Simulation summary

Ag2PdP2O7 (C2/c), -2% biaxial strain in the (010) plane | GGA-PBE | average volume per atom 14 Å³/atom [experimental value: unstrained Ag2PdP2O7 (C2/c): volume 13.71 Å³/atom (293 K, diffraction)]
CrVLa2O6 (P4/mmm, #123) | PET-OMat-S (machine-learned potential) | average volume per atom 12 Å³/atom
SnKCsCl6 (F-43m, #216) | GGA-PBE | m_e* 0.61 m_0
ordered Cd0.5Zn0.5Te (R3m, #160) | PBEsol+U | computed E_g 0.5 eV
AlTlSe2 (I4/mcm, #140), biaxially strained by +2.25% in the (100) plane | GGA-PBEsol | lattice constant c 6.473 Å | calculated density 6.221 g/cc | mean NN distance 2.636 Å | shortest bond length from Se to its first coordination sphere 2.435 Å | longest Se bond length in the first coordination shell 2.435 Å | strain perpendicular to the (100) plane -1.613 % [experimental value: unstrained AlTlSe2 (I4/mcm): a = 8.131, c = 6.325 Å]
Ti2SSeTe2 (P3m1), on the lattice of Hf2SSeTe2 | GGA-PBE (remark: doubtful) | density of electronic states g(E) within roughly 0.4 eV on either side of the Fermi level 0.427 states/eV per atom
Ta2CN (P3m1) | r²SCAN | formation enthalpy -0.5 eV/atom
LaAs3O9 (C2221, #20) | GGA-PBEsol | reciprocal of the direction-averaged inverse hole effective mass 2.553 m_0